{"formula": "Cu2Ag2Co3", "sg": "I4mm", "xc": "SevenNet-l3i5 (machine-learned potential)", "elastic constant C44 [GPa]": 58.29, "Poisson's ratio (Hill average)": 0.355, "longitudinal speed of sound in a polycrystal [km/s]": 4.804, "transverse speed of sound in a polycrystal [km/s]": 2.279, "elastic Debye temperature [K]": 319.8}
{"formula": "Sr3BaO8", "sg": "Pmm2", "xc": "GGA-PBEsol", "volume [Å³ per atom]": 18.0}
{"formula": "rutile tantalum dioxide", "sg": "P42/mnm", "xc": "r²SCAN", "formation energy [eV per atom]": -2.81}
{"formula": "lithium nickel oxide", "sg": "C2/c", "xc": "PBEsol+DMFT", "largest lasting moment of a d shell in the paramagnet [μB]": 0.999, "largest instantaneous moment of a d shell [μB]": 1.353}
{"formula": "NiKO6I", "sg": "P312", "case": "+1.2% uniaxial strain along [0001]", "xc": "RS-DDH", "calculated band gap [eV]": 3.60}
{"formula": "Ni2PdPtFe2", "sg": "P4/mmm", "xc": "PET-OMat-S (machine-learned potential)", "elastic constant C44 [GPa]": 102.5, "Poisson's ratio (Hill average)": 0.294, "longitudinal speed of sound in a polycrystal [km/s]": 4.770, "transverse speed of sound in a polycrystal [km/s]": 2.576, "elastic Debye temperature [K]": 365.6}
{"formula": "cobalt metagermanate", "sg": "R32", "xc": "LDA", "density of states within about 0.2 eV of the Fermi level [states/eV per atom]": 0.697, "spin polarisation near the Fermi level [%]": -99.97, "largest spin moment on one atom [μB]": 2.604, "measured": "CoGeO3 (C2/c): ordered moment = 2.86 μB (single crystal, for Co, 3 K, single-crystal neutron diffraction)"}
{"formula": "double perovskite RuLa2LiO6", "case": "-1% uniaxial strain along [100]", "xc": "PBEsol+DMFT", "largest lasting moment of a d shell in the paramagnet [μB]": 2.317, "largest instantaneous moment of a d shell [μB]": 2.639}
{"formula": "In6AuCuPd8", "sg": "I4/mmm", "case": "-1.5% uniaxial strain along [100]", "xc": "GGA-PBEsol", "volume [Å³ per atom]": 16.4}
{"formula": "cadmium silicon arsenide", "sg": "Amm2", "xc": "PET-OMat-S (machine-learned potential)", "volume [Å³ per atom]": 25.7}
{"formula": "sulfur dioxide", "sg": "Aea2", "case": "at 1 GPa", "xc": "HSE06+D3", "lattice constant a [Å]": 5.921, "lattice constant b [Å]": 5.778, "lattice constant c [Å]": 5.998, "density [g/cm³]": 2.074, "mean distance to the nearest neighbour [Å]": 1.423, "shortest distance from S to its first shell of neighbours [Å]": 1.423, "measured": "SO2 (Aea2): a = 6.07, b = 5.94, c = 6.14 Å (143 K, diffraction, on the paper's own axes); SO2 (phase not stated) at ambient pressure: density = 1.9 g/cm³"}
{"formula": "NbInF8", "sg": "Amm2", "xc": "evGW0@r²SCAN", "calculated smallest direct gap [eV]": 8.369, "median energy of the optical transitions [eV]": 15.57}
{"formula": "Ga2Mn2Si", "sg": "P-3m1", "case": "-3% biaxial strain in the (0001) plane", "xc": "GGA-PBEsol", "magnetic moment [μB per atom]": 0.65}
{"formula": "Ni8Fe2Nb", "sg": "C2/m", "xc": "HSE06", "remark": "doubtful: it includes the strain energy of another functional's geometry", "formation energy [eV per atom]": -0.14}
{"formula": "HfTi2Pt4Sb4", "sg": "Ama2", "xc": "GGA-PBEsol", "remark": "doubtful: it relaxed to a cell whose proportions differ from the given one's by over 8%", "formation energy [eV per atom]": -0.79}
{"formula": "Zn2ZrSb", "sg": "I-4m2", "xc": "PET-OMAD-S (machine-learned potential)", "shear modulus (Hill average) [GPa]": 58.21, "Young's modulus (Hill average) [GPa]": 145.8, "elastic constant C11 [GPa]": 146.2, "elastic constant C12 [GPa]": 86.56, "elastic constant C13 [GPa]": 60.17, "elastic constant C33 [GPa]": 177.2}
{"formula": "B2Al5As4Bi3", "sg": "R3m", "case": "at 4 GPa", "xc": "r²SCAN", "volume [Å³ per atom]": 22.5}
{"formula": "Ta2Se", "sg": "P4/nmm", "case": "-1% biaxial strain in the (001) plane", "xc": "r²SCAN+D3(BJ)", "strain normal to the (001) plane [%]": 0.912}
{"formula": "MnCo5Tl6", "sg": "Cmmm", "case": "+1% biaxial strain in the (001) plane", "xc": "GGA-PBEsol", "density of states within about 0.4 eV of the Fermi level [states/eV per atom]": 1.000, "spin polarisation near the Fermi level [%]": -41.76, "largest spin moment on one atom [μB]": 3.586, "energy relative to the unstrained cell [meV/atom]": 1.263, "mean in-plane stress, positive in tension [GPa]": 1.138}
{"formula": "Al2GaP3", "sg": "Cc", "case": "-1% uniaxial strain along [100]", "xc": "r²SCAN", "electron effective mass [electron masses]": 0.34}
{"formula": "TaHf2Se6", "sg": "C2/m", "xc": "LDA", "remark": "doubtful: it includes the strain energy of another functional's geometry", "formation energy [eV per atom]": -1.13}
{"formula": "ZrHgCu2S2Te2", "sg": "C2", "case": "-0.75% uniaxial strain along [001]", "xc": "revPBE0", "calculated smallest direct gap [eV]": 1.819}
{"formula": "CoPtNi2Si4", "sg": "Pm", "case": "+2% uniaxial strain along [100], other dimensions held", "xc": "r²SCAN", "calculated band gap [eV]": 0.00}
{"formula": "TaMg2Se3", "sg": "P-3m1", "xc": "r²SCAN-L", "formation energy [eV per atom]": -0.79}
{"formula": "titanium dioxide-II", "sg": "Pbcn", "xc": "Buckingham (force field)", "bulk modulus [GPa]": 226, "measured": "bulk modulus = 206 GPa (quasi-hydrostatic compression in a laser-heated diamond anvil cell)"}
{"formula": "ZnCdMg2Te4", "sg": "I-42m", "case": "+2% biaxial strain in the (001) plane", "xc": "SCAN+rVV10", "calculated smallest direct gap [eV]": 1.826}
{"formula": "Ni4AgSe8", "sg": "F-43m", "xc": "optB88-vdW", "remark": "doubtful: it includes the strain energy of another functional's geometry", "formation energy [eV per atom]": -0.09}
{"formula": "GaIn3Y4O12", "sg": "P-1", "xc": "r²SCAN", "electron effective mass [electron masses]": 0.41}
{"formula": "Hg3CdS4", "sg": "P-43m", "case": "-3% biaxial strain in the (110) plane", "xc": "Stillinger-Weber (force field)", "energy relative to the unstrained cell [meV/atom]": 16.26, "mean in-plane stress, positive in tension [GPa]": -3.505}
{"formula": "niobium diselenide", "sg": "P63/mmc", "case": "-2% biaxial strain in the (0001) plane", "xc": "r²SCAN+D3(BJ)", "lattice constant a [Å]": 3.400, "lattice constant c [Å]": 25.18, "density [g/cm³]": 6.610, "mean distance to the nearest neighbour [Å]": 2.583, "shortest distance from Se to its first shell of neighbours [Å]": 2.582, "longest distance from Se to its first shell of neighbours [Å]": 2.585, "measured": "unstrained NbSe2 (4H, P63/mmc): a = 3.44, c = 25.24 Å (phase reported at Nb excess x 0.05-0.17); unstrained NbSe2 (hexagonal, high-temperature form): density = 6.46 g/cm³"}
{"formula": "NbCoNO", "sg": "P4/nmm", "xc": "HSE06", "lowest optical phonon at the zone centre (negative if imaginary) [cm⁻¹]": -311.8}
{"formula": "Ga4TeSe3", "sg": "P63mc", "case": "+1.5% uniaxial strain along [1-100]", "xc": "rev-vdW-DF2", "remark": "doubtful: the gap is so narrow that the bands may be inverted", "hole mass (harmonic mean over directions) [m_e]": 0.103}